First-principles data

| formula | space group | system | functional | remark | result | experiment |
|---|---|---|---|---|---|---|
| Sr2MnSnO6 | I4/m | - | DFT-PBEsol | - | magnetization M 0.30 μ_B/atom | - |
| rhombohedral ScAl3O6 | R3 | - | DFT-PBE | - | calculated minimum vertical band gap 5.160 eV | - |
| hexagonal close-packed zirconium | - | - | DFT-PBE | - | mean density of states in a window of roughly ±0.2 eV centred on EF 1.012 states/eV per atom; arithmetic mean of the Voigt and Reuss shear moduli 34.14 GPa; Hill-averaged Young's modulus 91.39 GPa; C11 144.2 GPa; C12 65.52 GPa; C13 66.58 GPa | shear modulus = 34.1 GPa (hcp), Young's modulus = 96.5 GPa (298 K), C11 = 143.4 GPa (single crystal, ultrasonic), C12 = 72.8 GPa (single crystal, ultrasonic), C13 = 67 GPa (experimental value quoted from Landolt-Börnstein) |
| tetragonal PbSrTi2O6 | P4/mmm | - | mBJ | - | calculated minimum vertical band gap 2.156 eV | - |
| tetragonal Mn3Co6Ga2Si | I4/mmm | -0.5% biaxial strain parallel to (001) | DFT-PBEsol | - | mean density of states in a window of roughly ±0.4 eV centred on EF 0.493 states/eV per atom; spin polarisation near the Fermi level 67.51 %; max. atomic spin moment ms 2.795 μ_B; E_strain 0.473 meV/atom; mean in-plane stress σ∥ (positive = tensile) -1.289 GPa | - |
| tetragonal Ba3Sn2TiO9 | P4/mmm | -0.8% biaxial strain parallel to (100) | PET-MAD-S 1.6+D3(BJ) (machine-learned potential) | - | V/N 13.4 Å3/atom | - |
| orthorhombic CoNi4Si10 | Immm | uniaxial [001] strain of +2% | DFT-PBE | - | d_max from Ni to its first coordination shell 2.384 Å; mean ε_trans -0.627 % | - |
| monoclinic MgSn2GeO4 | Cm | external pressure of 0.5 GPa | rev-vdW-DF2 | - | V/N 15.1 Å3/atom | - |
| monoclinic AgCuIn | Cm | +1% biaxial strain parallel to (001) | PBE+D3 | - | mean density of states in a window of roughly ±0.4 eV centred on EF 0.232 states/eV per atom | - |
| orthorhombic Pb2TiSnO6 | Pmm2 | +1.5% biaxial strain parallel to (100) | revPBE | doubtful | directionally averaged hole effective mass (harmonic mean) 0.686 mₑ | - |
| PrBi2O4I | P4/mmm | -1% uniaxial strain along [100] | DFT-PBEsol | - | mean density of states in a window of roughly ±0.2 eV centred on EF 1.046 states/eV per atom; spin polarisation near the Fermi level 97.02 %; max. atomic spin moment ms 1.795 μ_B; E_strain 0.626 meV/atom; stress along the uniaxial loading direction (positive for tension) -1.117 GPa | - |
| CuAlAsI | - | isolated sheet, +4.8% in-plane biaxial strain | DFT-PBE | - | mean nearest-neighbour distance 2.515 Å; z_max − z_min of the atomic positions 3.882 Å; minimum first-shell coordination distance d_min of As 2.316 Å; d_max from As to its first coordination shell 2.503 Å | - |
| Mo5B2Si (T2) | - | -1.2% biaxial strain parallel to (001) | MACE-MPA-0 (machine-learned potential) | - | V/N 12.4 Å3/atom | unstrained Mo5B2Si (I4/mcm): volume = 12.46 Å³/atom (diffraction) |
| rock-salt MgS | Fm-3m | +3% biaxial strain in the (001) plane | PBE+D3 | - | V/N 18.3 Å3/atom | unstrained MgS (Fm-3m): volume = 17.61 Å³/atom (diffraction) |
| Na5CoSO2 | P4/mmm | -1.5% biaxial strain in the (001) plane | DFT-PBE | - | V/N 18.7 Å3/atom | unstrained Na5CoSO2 (P4/mmm): volume = 18.92 Å³/atom (diffraction) |
| hexagonal Ir2Cu3Al3 | P-6m2 | external pressure of 8 GPa | PW91 | - | mean density of states in a window of roughly ±0.2 eV centred on EF 0.401 states/eV per atom | - |
| trigonal Pb2SnNb3O9 | P-3m1 | uniaxial [11-20] strain of -2% | DFT-PBEsol | - | mean density of states in a window of roughly ±0.4 eV centred on EF 0.352 states/eV per atom; E_strain 0.479 meV/atom; stress along the uniaxial loading direction (positive for tension) -0.633 GPa | - |
| trigonal TaSi5C6 | P3m1 | - | GFN1-xTB (tight binding) | - | V/N 11.7 Å3/atom | - |
| Ta4Nb2N3 | Cm | - | DFT-PBEsol | - | V/N 13.1 Å3/atom | - |
| tetragonal Sr3HfZr2O9 | P4/mmm | uniaxial [001] strain of -1% | revTPSS | - | calculated minimum vertical band gap 3.754 eV | - |
| tetragonal Fe2Co3Ni3 | P4mm | - | MS2 | doubtful: it includes the strain energy of another functional's geometry | ΔHf -0.08 eV atom⁻¹ | - |
| alpha-lithium nitride | - | +0.5% biaxial strain parallel to (0001) | AM05 | - | average electron effective mass 0.28 mₑ | - |
| B1 aluminum nitride | - | +1.6% biaxial strain parallel to (111) | PBE+D2 | - | V/N 8.5 Å3/atom | unstrained AlN (P63mc): volume = 10.43 Å³/atom (diffraction) |
| hexagonal molybdenum phosphide | - | under biaxial strain of -2.4% in the (0001) plane, other dimensions fixed | revPBE+SOC | - | mean density of states in a window of roughly ±0.2 eV centred on EF 0.355 states/eV per atom; mean magnitude of the group velocity on the Fermi surface 6.660 10⁵ m/s | - |
| C | - | sheet, -0.5% uniaxial strain in its plane, at right angles to a shortest lattice vector | GFN1-xTB (tight binding) | doubtful: the k-mesh, or the interpolation on it, may be too coarse | E_strain 0.534 meV/atom; uniaxial stress (tension positive) -1.536 N/m | - |
| orthorhombic Ba3ZrTi2O9 | Pmm2 | - | rev-vdW-DF2 | - | calculated band gap 2.08 eV | - |
| rhombohedral calcium hexafluoroplatinate | R-3 | - | HSEsol | - | calculated band gap 4.70 eV | - |
| hexagonal InGaSSe | P-6m2 | - | PBE+D3 | - | V/N 25.8 Å3/atom | - |
| AgCu2Au | P3m1 | - | revPBE | - | V/N 15.6 Å3/atom | - |
| monoclinic BiSbSeTe2 | Cm | - | PBE+D3(BJ) | - | calculated minimum vertical band gap 0.200 eV | - |
| Hg3SSe2 | I-4m2 | - | DFT-PBE | - | bulk modulus 45 GPa | - |
| cubic scandium nitride | - | - | DFT-PBE | - | bulk modulus 200 GPa | bulk modulus = 221 GPa (powder, synchrotron XRD in a diamond anvil cell to 53.9 GPa) |